{"compound": "VSi", "space_group": "Amm2", "method": "PBEsol", "calculated energy gap [eV]": 0.00}
{"compound": "half-Heusler TaFeSb(110)", "space_group": "F4̄3m, #216", "system": "10.5 Å thick", "method": "PBEsol", "remark": "doubtful", "calculated energy gap [eV]": 0.00, "experiment": "bulk TaFeSb (F-43m): band gap 0.53 eV (room-temperature FTIR reflectance)"}
{"compound": "rock-salt LiCl", "space_group": "Fm3̄m, #225", "method": "GW (G0W0 from PBE)", "calculated energy gap [eV]": 8.77, "experiment": "band gap 9.4 eV (rock salt, mostly low-temperature values)"}
{"compound": "NbMoSe4", "space_group": "Pmma", "system": "sheet, 1 layer", "method": "PBE+rVV10L", "calculated energy gap [eV]": 0.00}
{"compound": "Al₃P₂As", "space_group": "P3m1, #156", "method": "PBE+D3(BJ)", "calculated energy gap [eV]": 1.39}
{"compound": "LaYTa₂O₈", "space_group": "P2, #3", "method": "LDA", "calculated energy gap [eV]": 3.88}
{"compound": "NaSnP", "space_group": "P63mc", "method": "PBE0@PBE", "calculated energy gap [eV]": 1.69, "experiment": "band gap 0.95 eV (powder, diffuse reflectance)"}
{"compound": "YGaAl₂N₄", "space_group": "C2/m, #12", "method": "LDA", "calculated energy gap [eV]": 1.73}
{"compound": "GeSiC(010)", "space_group": "C2/m, #12", "system": "6.9 Å thick", "method": "PBEsol", "calculated energy gap [eV]": 0.00}
{"compound": "wurtzite MgTe", "space_group": "P63mc", "system": "(10-10) surface, 11.9 Å film", "method": "HSE06@PBE", "calculated energy gap [eV]": 3.24, "experiment": "bulk MgTe (β, wurtzite, P63mc): band gap 3.49 eV (direct)"}
{"compound": "ordered Ge₀.₅Sn₀.₅O₂(100)", "space_group": "Cmmm, #65", "system": "9.8 Å thick", "method": "LDA", "calculated energy gap [eV]": 0.42}
{"compound": "VGaO₃", "space_group": "R32, #155", "method": "PBEsol", "calculated energy gap [eV]": 0.00}
{"compound": "KF", "system": "(001) film, about 14 Å thick", "method": "HSE06@PBE", "calculated energy gap [eV]": 7.11}
{"compound": "GeSb₂Te₄", "space_group": "R3m, #160", "system": "ultrathin sheet, 1-layer", "method": "HSE06", "calculated energy gap [eV]": 0.60}
{"compound": "Zr2Fe", "space_group": "I4/mcm", "system": "(101) surface, 10.4 Å film", "method": "BLYP", "calculated energy gap [eV]": 0.00, "experiment": "bulk Zr2Fe (I4/mcm): band gap 0 eV (a metal, no gap)"}
{"compound": "Sc₂Ge₂Se₅", "space_group": "P3̄m1, #164", "method": "rVV10", "calculated energy gap [eV]": 0.84}
{"compound": "GaAl₂PAs₂(112̄0)", "space_group": "P3m1, #156", "system": "7.9 Å thick", "method": "PBEsol", "calculated energy gap [eV]": 1.05}
{"compound": "Ba₂YTaO₆(110)", "space_group": "Fm3̄m, #225", "system": "6.0 Å thick", "method": "HSE06@PBE", "calculated energy gap [eV]": 3.58, "experiment": "bulk Ba2YTaO6 (Fm-3m): band gap 4.6 eV (powder, diffuse reflectance)"}
{"compound": "PtCu₄(001)", "space_group": "Immm, #71", "system": "6.6 Å thick", "method": "LDA", "calculated energy gap [eV]": 0.00}
{"compound": "Hf₂CH(112̄0)", "space_group": "R3̄m, #166", "system": "9.8 Å thick", "method": "PBEsol", "calculated energy gap [eV]": 0.00}
{"compound": "BiSbSeTe₂", "space_group": "R3m, #160", "system": "ultrathin sheet, layer count 2", "method": "PBE+D3(BJ)", "calculated energy gap [eV]": 0.44}
{"compound": "Rb2PtC2", "space_group": "P-3m1", "system": "(11-20) surface, 11.0 Å film", "method": "HSE06@PBE", "calculated energy gap [eV]": 1.54}
{"compound": "anatase (TiO₂)", "method": "LDA+U", "calculated energy gap [eV]": 2.44, "experiment": "band gap 3.28 eV (anatase, commercial powder, 9 m2/g)"}
{"compound": "KMgBi(100)", "space_group": "P4/nmm, #129", "system": "12.2 Å thick", "method": "r2SCAN+rVV10", "calculated energy gap [eV]": 0.75, "experiment": "bulk KMgBi (P4/nmm): band gap 0.02 eV (single crystal, 5.2 K, scanning tunnelling spectroscopy)"}